Relaxed structures from a DFT study of Na on Bi's site in SrBi2Ta2O9 (Cmc21)

They can include metastable forms and reference structures, such as a clean host or a free molecule. Learned potentials proposed many of the starting structures, and made any amorphous part.

A periodic cell (Bi15NaO72Sr8Ta16, charge +3, net moment 1 μB), relaxed in DD-RSH-CAM with forces of up to 0.18 eV/Å left:
112
Lattice="0 0 -11.1166 0 11.1055 -5.5583 12.5713 -2.7764 0" pbc="T T T"
O 10.487 8.354 -15.482
O 1.754 8.343 -15.418
O 6.25 8.39 -15.102
O 8.707 4.57 -14.223
O 0.015 6.714 -14.059
O 3.947 7.064 -14.132
Ta 10.518 4.174 -14.008
Ta 2.087 6.95 -13.991
Sr 0.034 9.722 -14.001
Bi 5.037 4.51 -13.901
Bi 7.592 6.862 -13.549
Bi 5.173 9.597 -13.502
O 10.484 2.725 -12.696
O 2.073 5.503 -12.688
O 10.873 5.518 -12.653
O 10.467 8.291 -12.699
O 1.778 2.757 -12.632
O 6.417 5.394 -12.56
O 1.752 8.309 -12.639
O 6.382 8.237 -12.347
O 5.574 2.742 -11.872
O 8.663 6.488 -11.36
O 8.65 0.937 -11.28
O 4.025 4.16 -11.346
O 0.021 4.391 -11.304
O 12.522 7.163 -11.315
Sr 0.026 1.347 -11.208
Ta 10.45 1.365 -11.218
Ta 1.89 4.179 -11.229
Sr 12.562 4.194 -11.234
Ta 10.596 6.959 -11.225
O 3.943 9.398 -11.219
Ta 2.143 9.707 -11.219
O 4.677 3.009 -11.03
Bi 7.772 4.695 -10.743
Bi 7.586 -1.17 -10.566
Na 4.599 0.602 -10.621
Bi 4.997 7.185 -10.618
O 2.165 0.042 -9.921
O 10.929 0.037 -9.883
O 1.792 2.806 -9.884
O 10.538 2.807 -9.932
O 2.016 5.594 -9.929
O 10.893 5.586 -9.885
O 1.663 8.36 -9.881
O 10.463 8.376 -9.905
O 6.375 5.751 -9.646
O 6.24 8.525 -9.563
O 6.316 -0.058 -9.359
O 8.696 4.589 -8.683
O 3.906 7.289 -8.655
O 12.568 -1.632 -8.553
O 8.717 -0.952 -8.534
O 12.569 3.963 -8.527
Ta 2.059 6.963 -8.465
Ta 10.576 -1.377 -8.448
Ta 2.16 1.403 -8.42
O 3.939 1.727 -8.375
Sr 0.003 4.185 -8.426
Ta 10.536 4.18 -8.449
Sr 0.035 9.734 -8.436
Bi 5.038 9.553 -7.888
Bi 7.629 1.091 -7.837
Bi 7.523 6.723 -7.831
Bi 4.96 3.89 -7.671
O 10.514 2.745 -7.153
O 2.061 5.53 -7.155
O 2.03 -0.045 -7.118
O 10.943 -0.027 -7.092
O 1.68 2.76 -7.095
O 10.895 5.53 -7.095
O 1.731 8.308 -7.093
O 10.523 8.291 -7.132
O 6.303 2.595 -6.764
O 6.32 5.375 -6.762
O 6.189 8.14 -6.811
O 6.398 -0.204 -6.704
O 8.695 0.99 -5.863
O 3.925 3.878 -5.841
O 0.024 4.394 -5.757
O 8.671 6.503 -5.766
O 3.944 9.377 -5.764
Sr 0.054 1.376 -5.673
Ta 10.52 1.361 -5.675
Ta 2.016 4.171 -5.675
Sr 0.011 6.939 -5.658
Ta 10.502 6.913 -5.655
Ta 2.059 9.707 -5.663
O 0.037 9.935 -5.712
Bi 7.55 -1.304 -5.174
Bi 4.958 7.242 -5.198
Bi 7.627 4.341 -5.13
Bi 5.097 1.536 -4.991
O 10.537 2.788 -4.368
O 2.033 5.563 -4.357
O 1.98 0.026 -4.344
O 10.899 0.025 -4.322
O 1.731 2.801 -4.314
O 10.93 5.573 -4.323
O 6.312 5.704 -4.064
O 6.437 0.15 -4.011
O 6.196 3.048 -3.932
O 3.94 1.62 -3.059
O 12.556 -1.577 -2.932
Ta 10.582 -1.381 -2.865
O 8.706 -0.874 -2.902
Ta 2.128 1.395 -2.895
Sr 12.569 1.41 -2.92
Bi 7.685 0.902 -2.352
O 2.072 -0.027 -1.568
O 10.915 -0.001 -1.513
O 6.35 -0.216 -1.221

A periodic cell (Bi15NaO72Sr8Ta16, charge +2), relaxed in DD-RSH-CAM with forces of up to 0.22 eV/Å left:
112
Lattice="0 0 -11.1166 0 11.1055 -5.5583 12.5713 -2.7764 0" pbc="T T T"
O 10.488 8.357 -15.472
O 1.703 8.365 -15.421
O 6.256 8.376 -15.096
O 8.703 4.546 -14.183
O 3.916 7.253 -14.153
O 0.025 6.707 -14.071
Ta 10.517 4.179 -14.009
Ta 2.081 6.965 -13.995
Sr 0.017 9.732 -13.999
Bi 5.025 4.235 -13.698
Bi 7.544 6.857 -13.589
Bi 5.123 9.576 -13.496
O 10.52 2.731 -12.686
O 2.125 5.504 -12.704
O 10.888 5.524 -12.652
O 10.494 8.3 -12.688
O 1.76 2.755 -12.641
O 1.709 8.307 -12.633
O 6.4 5.439 -12.511
O 6.332 8.22 -12.358
O 5.743 2.83 -12.146
O 4.049 4.075 -11.405
O 8.678 0.946 -11.284
O 0.071 4.394 -11.29
O 8.672 6.461 -11.343
O 12.517 7.169 -11.283
O 3.924 9.399 -11.268
Sr 0.036 1.364 -11.208
Ta 10.471 1.366 -11.22
Ta 1.963 4.182 -11.224
Sr 12.56 4.184 -11.219
Ta 10.569 6.952 -11.219
Ta 2.118 9.709 -11.221
O 4.937 3.085 -11.028
Bi 7.674 4.671 -10.826
Na 4.649 0.779 -10.674
Bi 7.548 -1.206 -10.588
Bi 4.996 7.186 -10.641
O 10.938 0.037 -9.879
O 2.161 0.058 -9.928
O 1.816 2.813 -9.88
O 10.558 2.805 -9.926
O 2.069 5.604 -9.934
O 10.898 5.585 -9.872
O 1.668 8.367 -9.878
O 10.434 8.381 -9.901
O 6.354 5.748 -9.65
O 6.232 8.513 -9.566
O 6.321 -0.057 -9.366
O 0.005 1.155 -8.56
O 8.688 4.564 -8.642
O 3.906 7.333 -8.626
O 8.722 -0.958 -8.515
Ta 10.503 4.185 -8.453
O 0.019 6.733 -8.52
Ta 2.057 6.966 -8.454
Ta 10.573 -1.374 -8.448
Ta 2.146 1.407 -8.417
Sr 0.005 4.197 -8.436
Sr 0.026 9.732 -8.434
O 3.932 1.737 -8.346
Bi 7.62 1.053 -7.861
Bi 7.505 6.686 -7.837
Bi 4.995 9.474 -7.846
Bi 4.938 3.845 -7.704
O 2.083 5.525 -7.162
O 2.01 -0.05 -7.131
O 10.949 -0.019 -7.091
O 10.517 2.747 -7.145
O 1.661 2.761 -7.095
O 10.898 5.535 -7.096
O 1.721 8.314 -7.088
O 10.505 8.309 -7.132
O 6.289 2.574 -6.778
O 6.184 8.103 -6.782
O 6.39 -0.211 -6.695
O 6.307 5.349 -6.746
O 3.91 3.826 -5.865
O 8.7 0.977 -5.843
O 0.031 4.421 -5.758
O 8.676 6.52 -5.773
O 3.924 9.367 -5.768
Sr 0.037 1.373 -5.671
Ta 10.515 1.371 -5.679
Ta 2.015 4.173 -5.671
Sr 0.004 6.95 -5.666
Ta 10.502 6.924 -5.664
Ta 2.066 9.713 -5.655
O 0.024 9.959 -5.73
Bi 7.542 -1.28 -5.136
Bi 7.588 4.333 -5.112
Bi 4.978 7.123 -5.124
Bi 5.089 1.51 -5.029
O 1.999 0.04 -4.358
O 10.533 2.792 -4.361
O 2.077 5.586 -4.369
O 10.916 0.028 -4.323
O 1.697 2.817 -4.316
O 10.922 5.577 -4.319
O 6.418 0.149 -3.993
O 6.334 5.693 -4.027
O 6.217 2.991 -3.946
O 3.913 1.703 -3.097
O 12.552 -1.593 -2.945
Ta 10.566 -1.365 -2.871
O 8.706 -0.829 -2.896
Ta 2.107 1.402 -2.896
Sr 0.003 4.192 -2.907
Bi 7.61 0.939 -2.301
O 2.083 -0.023 -1.582
O 10.944 0.002 -1.513
O 6.338 -0.253 -1.179

A periodic cell (Bi15NaO72Sr8Ta16, charge +1, net moment 1 μB), relaxed in DD-RSH-CAM with forces of up to 0.29 eV/Å left:
112
Lattice="0 0 -11.1166 0 11.1055 -5.5583 12.5713 -2.7764 0" pbc="T T T"
O 10.478 8.393 -15.488
O 1.7 8.381 -15.429
O 6.238 8.353 -15.078
O 8.671 4.558 -14.188
O 12.532 3.973 -14.131
O 3.892 7.198 -14.097
Ta 10.504 4.189 -14.013
Ta 2.054 6.982 -14.003
Sr 0.005 9.75 -14.005
Bi 7.509 6.816 -13.58
Bi 4.927 4.177 -13.46
Bi 5.11 9.546 -13.501
O 10.473 2.737 -12.716
O 1.681 2.767 -12.658
O 1.916 5.554 -12.723
O 1.678 8.334 -12.652
O 10.512 8.295 -12.711
O 10.861 5.526 -12.649
O 6.399 5.374 -12.435
O 6.288 8.174 -12.351
O 5.947 2.525 -12.278
O 3.87 4.091 -11.51
O 8.707 0.871 -11.345
O 12.541 1.626 -11.29
O 8.665 6.568 -11.32
O 12.534 7.184 -11.284
O 3.909 9.366 -11.288
Sr 0.028 1.399 -11.201
Ta 10.521 1.394 -11.213
Ta 2.061 4.188 -11.24
Sr 0.001 6.948 -11.225
Ta 10.573 6.974 -11.224
Ta 2.115 9.727 -11.232
O 6.151 2.739 -11.035
Bi 7.791 4.72 -10.741
Bi 7.551 -1.216 -10.593
Na 4.679 0.895 -10.577
Bi 5.011 7.147 -10.629
O 10.908 0.045 -9.861
O 2.133 0.07 -9.934
O 1.742 2.826 -9.881
O 10.474 2.831 -9.931
O 2.008 5.62 -9.931
O 10.869 5.593 -9.884
O 1.662 8.38 -9.879
O 10.467 8.398 -9.928
O 6.378 5.736 -9.622
O 6.221 8.497 -9.557
O 6.313 -0.088 -9.368
O 12.569 -1.617 -8.556
O 8.68 4.612 -8.587
O 3.894 7.305 -8.612
O 8.707 -0.959 -8.481
O 12.55 3.973 -8.535
Sr 0.018 4.207 -8.464
Ta 2.053 6.982 -8.465
Ta 10.561 -1.356 -8.443
Ta 2.126 1.433 -8.44
O 3.914 1.767 -8.442
Ta 10.513 4.198 -8.433
Sr 0.014 9.741 -8.438
Bi 7.584 1.033 -7.863
Bi 7.513 6.69 -7.787
Bi 5.01 9.488 -7.82
Bi 4.947 3.876 -7.72
O 10.505 2.749 -7.159
O 2.038 5.545 -7.167
O 10.528 8.304 -7.159
O 2.027 -0.025 -7.135
O 10.949 -0.011 -7.089
O 1.656 2.776 -7.101
O 10.894 5.545 -7.087
O 1.697 8.328 -7.098
O 6.246 2.559 -6.787
O 6.366 -0.234 -6.702
O 6.273 5.367 -6.721
O 6.168 8.097 -6.747
O 8.691 0.972 -5.851
O 3.892 3.869 -5.896
O 0.014 4.434 -5.758
O 8.668 6.584 -5.789
O 3.911 9.407 -5.781
Sr 0.037 1.387 -5.678
Ta 10.504 1.379 -5.679
Ta 2.002 4.192 -5.678
Sr 12.563 4.19 -5.66
Ta 10.496 6.949 -5.659
Ta 2.063 9.733 -5.665
O 0.013 9.974 -5.726
Bi 7.524 -1.302 -5.137
Bi 4.995 7.064 -5.111
Bi 5.094 1.52 -4.991
Bi 7.541 4.278 -5.035
O 2.048 0.058 -4.364
O 10.484 2.814 -4.384
O 2.047 5.606 -4.378
O 10.91 0.049 -4.324
O 1.702 2.832 -4.326
O 10.882 5.61 -4.321
O 6.406 0.121 -3.992
O 6.217 2.961 -3.95
O 6.327 5.705 -4.011
O 12.567 -1.601 -2.993
O 3.91 1.762 -3.022
Ta 10.58 -1.362 -2.878
O 8.701 -0.913 -2.944
Ta 2.092 1.424 -2.894
Sr 12.57 1.442 -2.879
Bi 7.702 0.903 -2.31
O 2.058 -0.007 -1.59
O 10.932 -0.015 -1.54
O 6.398 -0.295 -1.203

A periodic cell (Bi15NaO72Sr8Ta16), relaxed in DD-RSH-CAM with forces of up to 0.21 eV/Å left:
112
Lattice="0 0 -11.1166 0 11.1055 -5.5583 12.5713 -2.7764 0" pbc="T T T"
O 10.515 8.371 -15.532
O 1.665 8.369 -15.439
O 6.354 8.407 -15.117
O 3.896 7.305 -14.156
O 8.669 4.525 -14.077
O -0.001 6.732 -14.107
Ta 10.506 4.204 -14.002
Ta 2.051 6.961 -14.024
Sr 0.009 9.767 -14.012
Bi 7.549 6.725 -13.365
Bi 5.024 3.999 -13.346
Bi 4.978 9.502 -13.335
O 10.561 2.753 -12.732
O 2.035 5.529 -12.717
O 10.899 5.547 -12.659
O 1.682 8.309 -12.671
O 10.51 8.297 -12.735
O 1.675 2.759 -12.65
O 6.316 2.755 -12.286
O 6.278 5.467 -12.251
O 6.192 8.131 -12.319
O 3.894 9.398 -11.453
O 8.691 1.117 -11.432
O 3.895 3.866 -11.382
O 8.677 6.646 -11.351
O 0.003 4.409 -11.301
O 0.019 9.964 -11.328
Sr 0.003 1.387 -11.213
Ta 10.521 1.398 -11.239
Ta 2.078 4.173 -11.232
Sr 0.014 6.941 -11.243
Ta 10.497 6.945 -11.237
Ta 2.036 9.732 -11.247
O 6.257 -0.124 -10.9
Bi 7.767 -1.625 -10.699
Na 4.936 1.757 -10.659
Bi 5.09 7.011 -10.7
Bi 7.503 4.196 -10.573
O 10.556 8.382 -9.951
O 2.07 0.045 -9.935
O 10.866 0.051 -9.896
O 1.706 2.812 -9.876
O 10.495 2.842 -9.948
O 2.085 5.606 -9.925
O 10.91 5.598 -9.891
O 1.709 8.372 -9.891
O 6.226 8.414 -9.565
O 6.297 5.648 -9.54
O 6.425 2.93 -9.324
O 8.638 -1.126 -8.772
O 12.512 -1.584 -8.561
O 0.011 6.717 -8.567
Ta 10.522 -1.372 -8.465
Ta 2.14 1.428 -8.466
O 3.918 1.746 -8.466
Sr -0.001 4.173 -8.452
Ta 10.523 4.193 -8.468
O 8.698 4.587 -8.548
O 3.89 7.371 -8.486
Sr 0.005 9.754 -8.463
Ta 2.044 6.959 -8.443
Bi 5.115 3.875 -7.942
Bi 7.559 6.667 -7.868
Bi 4.902 9.323 -7.865
Bi 7.573 1.271 -7.707
O 2.016 -0.024 -7.171
O 10.519 2.755 -7.181
O 10.551 8.291 -7.178
O 10.789 -0.024 -7.118
O 1.665 2.763 -7.103
O 2.041 5.52 -7.148
O 10.92 5.53 -7.106
O 1.627 8.308 -7.114
O 6.306 -0.162 -6.877
O 6.368 5.343 -6.766
O 6.237 8.137 -6.764
O 6.304 2.627 -6.658
O 3.842 9.237 -5.859
O 8.639 1.159 -5.848
O 12.514 1.606 -5.777
O 8.68 6.648 -5.824
O 0.009 9.96 -5.757
Sr 12.562 -1.382 -5.692
Ta 10.529 1.416 -5.666
O 3.889 3.774 -5.701
Ta 2.101 4.141 -5.679
Sr 0.008 6.923 -5.663
Ta 10.527 6.924 -5.689
Ta 2.046 9.716 -5.674
Bi 7.504 4.295 -5.058
Bi 5.007 1.567 -4.986
Bi 5.054 7.078 -5.045
Bi 7.503 -1.23 -4.931
O 2.082 0.048 -4.38
O 10.501 2.838 -4.38
O 2.021 5.594 -4.383
O 10.834 0.044 -4.332
O 1.638 2.812 -4.327
O 10.882 5.588 -4.329
O 6.242 2.92 -3.952
O 6.334 5.67 -3.96
O 6.297 0.139 -3.929
O 8.663 -1.126 -3.03
O 0.005 1.177 -3
O 3.877 1.801 -3.028
Ta 10.511 -1.372 -2.896
Ta 2.045 1.421 -2.893
Sr 0.003 4.202 -2.889
Bi 7.537 1.367 -2.187
O 2.058 -0.03 -1.606
O 10.892 -0.027 -1.55
O 6.252 -0.089 -1.198

A periodic cell (Bi15NaO72Sr8Ta16, charge -1, net moment 1 μB), relaxed in DD-RSH-CAM with forces of up to 0.13 eV/Å left:
112
Lattice="0 0 -11.1166 0 11.1055 -5.5583 12.5713 -2.7764 0" pbc="T T T"
O 1.67 8.363 -15.462
O 10.464 8.377 -15.515
O 6.209 8.461 -15.138
O 3.877 7.272 -14.154
O 12.539 3.928 -14.141
O 8.659 4.541 -14.142
Ta 10.491 4.184 -14.036
Ta 2.052 6.949 -14.047
Sr 0.006 9.754 -14.031
Bi 7.549 6.716 -13.383
Bi 5.018 9.505 -13.439
Bi 5.039 3.945 -13.33
O 10.49 2.741 -12.742
O 1.669 2.765 -12.675
O 2.005 5.526 -12.731
O 10.885 5.531 -12.69
O 1.66 8.305 -12.694
O 10.52 8.305 -12.737
O 6.226 8.146 -12.351
O 6.264 2.651 -12.282
O 6.323 5.405 -12.32
O 3.887 3.883 -11.375
O 8.682 6.617 -11.385
O 12.568 7.181 -11.357
O 3.872 9.34 -11.389
O 8.654 1.033 -11.33
O 12.54 1.626 -11.329
Ta 2.069 4.163 -11.256
Sr 0.006 6.935 -11.268
Ta 10.513 6.945 -11.262
Ta 2.06 9.717 -11.268
Sr 12.566 -1.386 -11.249
Ta 10.504 1.395 -11.248
Bi 5.048 7.072 -10.662
Bi 7.536 -1.208 -10.582
Na 5.071 1.576 -10.612
Bi 7.563 4.247 -10.558
O 10.48 2.835 -9.959
O 10.537 8.364 -9.952
O 2.077 0.042 -9.946
O 10.893 0.04 -9.914
O 1.68 2.811 -9.901
O 2.032 5.594 -9.948
O 10.924 5.595 -9.921
O 1.669 8.367 -9.907
O 6.298 5.641 -9.574
O 6.234 8.445 -9.588
O 6.332 0.038 -9.397
O 6.55 2.901 -9.261
O 12.55 -1.614 -8.588
O 8.698 -0.951 -8.56
O 8.722 4.625 -8.607
O -0.001 6.728 -8.599
O 3.884 7.298 -8.604
Ta 10.533 -1.36 -8.47
Ta 2.115 1.425 -8.486
O 3.893 1.787 -8.499
Sr 0.012 4.195 -8.488
Ta 10.55 4.215 -8.483
Ta 2.059 6.974 -8.48
Sr 0.006 9.774 -8.486
Bi 5.095 3.856 -7.965
Bi 7.38 1.127 -7.881
Bi 7.548 6.684 -7.851
Bi 5.031 9.501 -7.797
O 2.04 -0.022 -7.172
O 10.566 2.782 -7.193
O 2.003 5.53 -7.169
O 10.546 8.301 -7.175
O 10.925 -0.013 -7.128
O 1.64 2.771 -7.119
O 10.933 5.55 -7.129
O 1.653 8.315 -7.127
O 6.365 5.302 -6.798
O 6.211 8.095 -6.773
O 6.241 -0.204 -6.712
O 6.21 2.523 -6.722
O 8.648 1.115 -6.062
O 8.69 6.572 -5.872
O 3.868 9.347 -5.851
O 3.884 3.814 -5.789
Sr -0.001 1.381 -5.698
Ta 10.534 1.407 -5.73
O 12.51 1.628 -5.74
Ta 2.096 4.151 -5.713
Sr 0.001 6.933 -5.689
Ta 10.508 6.945 -5.692
O 12.566 7.19 -5.74
Ta 2.048 9.725 -5.692
Bi 7.516 4.286 -5.07
Bi 5.05 7.061 -5.087
Bi 7.487 -1.255 -5.033
Bi 5.025 1.523 -5.037
O 2.043 0.041 -4.388
O 10.774 0.041 -4.368
O 10.439 2.818 -4.411
O 2.027 5.593 -4.401
O 1.667 2.813 -4.347
O 10.876 5.586 -4.348
O 6.318 0.136 -3.972
O 6.236 2.905 -3.998
O 6.353 5.7 -4.029
O 12.553 -1.566 -3.021
O 8.641 -1.137 -3.03
O 3.878 1.733 -3.002
Ta 10.476 -1.371 -2.917
Ta 2.049 1.418 -2.92
Sr 12.553 1.404 -2.925
Bi 7.47 1.223 -2.159
O 2.004 -0.025 -1.614
O 10.851 -0.013 -1.574
O 6.32 -0.221 -1.146

A periodic cell (Bi15NaO72Sr8Ta16, charge -2), relaxed in DD-RSH-CAM:
112
Lattice="0 0 -11.1166 0 11.1055 -5.5583 12.5713 -2.7764 0" pbc="T T T"
O 10.527 8.355 -15.51
O 1.665 8.354 -15.448
O 6.207 8.47 -15.154
O 8.68 4.536 -14.152
O 3.882 7.257 -14.185
O 12.558 3.933 -14.105
Ta 10.503 4.177 -14.029
Ta 2.063 6.948 -14.032
Sr 0.009 9.745 -14.014
Bi 5.101 9.614 -13.509
Bi 5.02 3.954 -13.363
Bi 7.536 6.748 -13.407
O 1.666 2.749 -12.658
O 10.494 2.733 -12.724
O 2.018 5.515 -12.724
O 10.895 5.517 -12.668
O 1.687 8.296 -12.67
O 10.552 8.283 -12.728
O 6.245 8.194 -12.39
O 6.269 2.675 -12.329
O 6.323 5.418 -12.336
O 3.887 3.866 -11.388
O 8.69 6.622 -11.4
O 8.66 1.028 -11.323
O 12.546 1.617 -11.316
O 3.89 9.354 -11.338
Ta 2.08 9.709 -11.253
O 0.006 9.94 -11.334
Sr 12.57 -1.401 -11.23
Ta 10.504 1.381 -11.239
Ta 2.074 4.153 -11.245
Sr 0.009 6.924 -11.247
Ta 10.518 6.928 -11.246
Bi 5.05 7.187 -10.684
Bi 7.518 -1.182 -10.619
Na 5.066 1.578 -10.638
Bi 7.497 4.285 -10.608
O 2.083 0.031 -9.935
O 10.884 0.031 -9.888
O 1.688 2.801 -9.887
O 10.49 2.817 -9.939
O 2.034 5.586 -9.943
O 10.909 5.576 -9.896
O 1.666 8.354 -9.893
O 10.546 8.358 -9.944
O 6.321 5.729 -9.593
O 6.231 8.525 -9.58
O 6.315 0.031 -9.429
O 6.422 2.962 -9.353
O 12.569 -1.614 -8.568
O 8.696 -1.087 -8.6
O 12.566 3.921 -8.557
O 8.709 4.599 -8.585
O 3.882 7.309 -8.614
Ta 10.524 -1.383 -8.465
Ta 2.112 1.413 -8.472
O 3.893 1.796 -8.477
Sr 0.002 4.172 -8.453
Ta 10.519 4.181 -8.462
Ta 2.066 6.955 -8.47
Sr 0.009 9.743 -8.468
Bi 7.434 1.245 -7.993
Bi 5.046 3.88 -7.974
Bi 7.53 6.706 -7.885
Bi 5.051 9.526 -7.859
O 2.048 -0.039 -7.163
O 10.496 2.738 -7.163
O 2.055 5.513 -7.165
O 10.523 8.281 -7.173
O 10.883 -0.033 -7.104
O 1.646 2.746 -7.106
O 10.929 5.518 -7.108
O 1.667 8.293 -7.114
O 6.301 -0.126 -6.758
O 6.196 2.579 -6.754
O 6.356 5.334 -6.815
O 6.206 8.118 -6.802
O 12.56 1.618 -5.77
O 3.87 3.764 -5.773
O 8.695 6.56 -5.837
O 3.88 9.309 -5.817
O 0.011 9.957 -5.771
O 8.682 0.998 -5.725
Sr 0.005 1.365 -5.689
Ta 10.488 1.371 -5.684
Ta 2.064 4.141 -5.694
Sr 0.004 6.909 -5.676
Ta 10.512 6.929 -5.693
Ta 2.066 9.709 -5.685
Bi 7.546 -1.113 -5.09
Bi 5.019 1.594 -5.103
Bi 7.51 4.333 -5.101
Bi 5.023 7.094 -5.104
O 2.053 0.036 -4.375
O 10.518 2.812 -4.381
O 2.027 5.583 -4.387
O 10.915 0.019 -4.326
O 1.656 2.797 -4.325
O 10.901 5.58 -4.334
O 6.324 0.19 -3.985
O 6.219 2.946 -4.023
O 6.35 5.726 -4.041
O 8.689 -1.056 -3.059
O 0.005 1.155 -2.967
O 3.881 1.774 -3.003
Ta 10.506 -1.375 -2.911
Ta 2.063 1.404 -2.905
Sr 12.567 1.409 -2.907
Bi 7.479 1.247 -2.229
O 2.068 -0.043 -1.603
O 10.875 -0.032 -1.544
O 6.333 -0.196 -1.215

A periodic cell (Bi15NaO72Sr8Ta16, charge -1, net moment 1 μB), relaxed in DD-RSH-CAM with forces of up to 0.12 eV/Å left:
112
Lattice="0 0 -11.1166 0 11.1055 -5.5583 12.5713 -2.7764 0" pbc="T T T"
O 1.671 8.361 -15.452
O 10.511 8.369 -15.504
O 6.2 8.45 -15.147
O 8.674 4.507 -14.174
O 3.887 7.265 -14.179
O 12.557 3.929 -14.133
Ta 10.511 4.174 -14.041
Ta 2.065 6.957 -14.036
Sr 12.568 6.968 -14.027
Bi 5.085 9.59 -13.513
Bi 5.012 3.928 -13.35
Bi 7.518 6.756 -13.42
O 10.494 2.738 -12.728
O 1.682 2.763 -12.678
O 2.007 5.523 -12.735
O 10.888 5.52 -12.683
O 1.686 8.305 -12.683
O 10.555 8.298 -12.729
O 6.234 8.175 -12.39
O 6.275 2.67 -12.301
O 6.327 5.401 -12.345
O 3.888 3.879 -11.397
O 8.685 6.605 -11.401
O 8.66 1.028 -11.331
O 12.544 1.62 -11.321
Sr 0.007 6.934 -11.255
Ta 10.516 6.932 -11.256
O 3.889 9.354 -11.333
Ta 2.076 9.719 -11.262
O 0.007 9.944 -11.349
Sr 12.569 -1.391 -11.248
Ta 10.51 1.39 -11.244
Ta 2.076 4.165 -11.25
Bi 5.007 7.192 -10.677
Bi 7.486 -1.202 -10.633
Na 5.034 1.569 -10.617
Bi 7.478 4.355 -10.639
O 2.035 5.601 -9.953
O 10.885 0.031 -9.896
O 2.132 0.053 -9.936
O 1.685 2.81 -9.902
O 10.494 2.818 -9.94
O 10.901 5.584 -9.908
O 1.658 8.367 -9.907
O 10.55 8.36 -9.948
O 6.319 5.771 -9.615
O 6.219 8.511 -9.575
O 6.309 0.009 -9.409
O 6.352 3.014 -9.36
O 0.019 1.159 -8.577
O 12.557 3.952 -8.576
O 8.703 4.611 -8.586
O 3.874 7.335 -8.614
Ta 10.523 -1.372 -8.471
O 8.698 -1.034 -8.535
Ta 2.083 1.428 -8.473
Sr 12.564 1.427 -8.49
Ta 10.51 4.197 -8.47
Ta 2.047 6.983 -8.482
Sr 0.001 9.757 -8.475
O 3.877 1.895 -8.422
Bi 7.502 1.124 -7.933
Bi 7.502 6.694 -7.892
Bi 5.065 3.775 -7.832
Bi 5.021 9.51 -7.833
O 2.062 -0.019 -7.168
O 10.517 2.748 -7.166
O 2.006 5.543 -7.185
O 10.559 8.298 -7.171
O 10.926 -0.016 -7.118
O 1.608 2.766 -7.119
O 10.923 5.538 -7.113
O 1.659 8.318 -7.124
O 6.316 5.308 -6.826
O 6.197 8.113 -6.786
O 6.322 -0.179 -6.732
O 6.245 2.505 -6.712
O 3.889 3.853 -6
O 8.69 0.979 -5.787
O 0.019 4.412 -5.753
O 8.686 6.579 -5.834
O 3.876 9.301 -5.825
Sr 0.007 1.363 -5.688
Ta 10.487 1.372 -5.701
Ta 2.013 4.169 -5.725
Sr 12.568 4.164 -5.692
Ta 10.496 6.938 -5.697
Ta 2.061 9.722 -5.679
O 0.02 9.968 -5.741
Bi 7.556 -1.201 -5.059
Bi 5.004 7.075 -5.097
Bi 5.07 1.482 -5.047
Bi 7.525 4.302 -5.045
O 2.058 0.041 -4.381
O 1.748 2.816 -4.354
O 10.509 2.807 -4.395
O 2.071 5.588 -4.407
O 10.915 0.027 -4.342
O 10.888 5.585 -4.343
O 6.348 0.151 -3.982
O 6.223 2.918 -4.01
O 6.339 5.71 -4.035
O 8.693 -1.076 -3.056
O 0.023 1.189 -2.999
O 3.913 1.729 -2.984
Ta 10.516 -1.368 -2.916
Ta 2.079 1.404 -2.905
Sr 0.006 4.181 -2.912
Bi 7.499 1.243 -2.174
O 2.06 -0.031 -1.603
O 10.877 -0.02 -1.557
O 6.33 -0.209 -1.184
